First-principles data

r2SCAN run on AuAg3Sb4Te4 in No. 2, P-1 order with 50% unlike pairs (remark: doubtful: it includes the strain energy of another functional's geometry) finished: energy relative to the Cm order = -2.145 meV/atom
r2SCAN+rVV10 run on Hf4ZrTi3O4 in Cm, +1.6% biaxial strain in the (010) plane finished: calculated band gap = 0.0 eV
vdW-DF-C09 run on Y6AsBi3Sb2 in No. 5, +1.5% uniaxial strain along [100] finished: density of states within about 0.4 eV of the Fermi level = 0.174 states/eV per atom
HSE06 run on TiScNa2O4 in No. 10, +1.6% biaxial strain in the (001) plane finished: magnetic moment = 0.1 μB per atom
r2SCAN run on lanthanum tungsten nitride in No. 12 finished: formation energy = -1.1 eV per atom
r2SCAN run on Cs3TeO4F in I4/mcm finished: formation energy = -1.9 eV per atom
PET-OMAD-S (machine-learned potential) run on GaZnHf4N2 in No. 187, +3% uniaxial strain along [11-20] finished: energy relative to the unstrained cell = 7.901 meV/atom, uniaxial stress, positive in tension = 5.489 GPa
GLLB-SC run on Al2InScCu4S4Se4 in No. 5, +2% biaxial strain in the (100) plane (remark: doubtful) finished: hole mass (harmonic mean over directions) = 0.927 m_e
LDA run on Pd8SbP2 in No. 12, +0.75% biaxial strain in the (100) plane finished: calculated band gap = 0.0 eV
PBEsol run on Mo8Ta in No. 139, +1% biaxial strain in the (100) plane finished: density of states within about 0.2 eV of the Fermi level = 0.565 states/eV per atom, energy relative to the unstrained cell = 4.714 meV/atom, mean in-plane stress, positive in tension = 5.038 GPa
r2SCAN run on Tl2Cu2SiGeSe8 in No. 5, on the lattice of Cu2In2SiGeSe8 finished: calculated band gap = 0.6 eV
r2SCAN run on LaCrO3 in Imma finished: largest spin moment on one atom = 2.462 μB; vs measured: LaCrO3 (Pnma): ordered moment 2.49 μB (powder, for Cr, neutron diffraction)
WC run on Sn2AgNiPd4 in No. 129 finished: calculated band gap = 0.0 eV
r2SCAN run on ordered CdSe0.5Te0.5 in No. 160 finished: shear modulus (Hill average) = 14.66 GPa, Young's modulus (Hill average) = 39.67 GPa, elastic constant C11 = 69.28 GPa, elastic constant C12 = 35.02 GPa, elastic constant C13 = 31.09 GPa
PBEsol run on InTbS2 in No. 166 finished: magnetic moment = 1.5 μB per atom
PET-OMat-S (machine-learned potential) run on MgLa4Ag2Zn in R-3m, +1% uniaxial strain along [0001], other dimensions held finished: energy relative to the unstrained cell = 0.682 meV/atom, uniaxial stress, positive in tension = 0.749 GPa
r2SCAN run on PtEu in No. 194 finished: magnetic moment = 3.5 μB per atom
PET-MAD-S 1.6 (machine-learned potential) run on Ir2MoHg in No. 123 finished: shear modulus (Hill average) = 92.00 GPa, Young's modulus (Hill average) = 242.2 GPa, elastic constant C11 = 371.7 GPa, elastic constant C12 = 131.5 GPa, elastic constant C13 = 150.8 GPa, elastic constant C33 = 369.5 GPa
rVV10 run on C10H8N2 in No. 14 finished: volume = 10 Å³ per atom; vs measured: volume 10.67 Å³/atom (100 K, diffraction)
PBEsol run on W2TiGe2 in No. 127 finished: formation energy = 0.0 eV per atom
r2SCAN run on Pd5Ag2Cu2Sn3 in Imm2, -1.2% uniaxial strain along [001] finished: longest distance from Ag to its first shell of neighbours = 3.110 Å, mean transverse strain = 0.480 %
GW (G0W0 from r2SCAN) run on NaK2GeOF5 in No. 107 finished: calculated band gap = 7.3 eV
HISS+SOC run on Ti3TaMg2C2 in P3m1 finished: volume = 15 Å³ per atom
PBEsol run on AgRbSiBr6 in No. 149 (remark: doubtful) finished: hole mass (harmonic mean over directions) = 3.091 m_e, Poisson's ratio (Hill average) = 0.366, longitudinal speed of sound in a polycrystal = 2.236 km/s, transverse speed of sound in a polycrystal = 1.028 km/s, elastic Debye temperature = 106.7 K